{"compound": "Rb2HgO2", "space_group": "I4/mmm", "method": "PET-OMAD-S (machine-learned potential)", "B_0 [GPa]": 27}
{"compound": "Ta₂WN₃", "space_group": "P6̄", "method": "DFT-r2SCAN", "B_0 [GPa]": 330}
{"compound": "InAlN₂", "space_group": "R3m", "system": "(0001) in-plane biaxial strain of -3%", "method": "DFT-PBEsol", "B_0 [GPa]": 191}
{"compound": "MgO", "space_group": "Fm-3m", "system": "at 3 GPa", "method": "PET-OMAD-S (machine-learned potential)", "B_0 [GPa]": 174, "experiment": "MgO (rocksalt, Fm-3m) at ambient pressure: bulk modulus 161.6 GPa (single crystal, ultrasonic resonance)"}